First-principles data

formula; symmetry; method; remark; result; measured
ordered In₀.₅Ga₀.₅O; P6̄m2, No. 187; PBE+D4; doubtful; average DOS within approximately ±0.2 eV of the Fermi level 0.118 states/eV per atom; -
β-Co; -; DFT-LDA; -; "average DOS within approximately ±0.2 eV of the Fermi level 1.171 states/eV per atom; average electron speed at the Fermi level 3.658 10⁵ m/s; spin polarisation of the electronic states near the Fermi level -70.49 %; largest single-site spin moment (m_max) 1.624 μ_B"; Co (cubic close-packed (fcc), nanocrystalline, Fm-3m): ordered moment 1.8 μB (film, 21.6 nm, for Co, 300 K, SQUID magnetometry)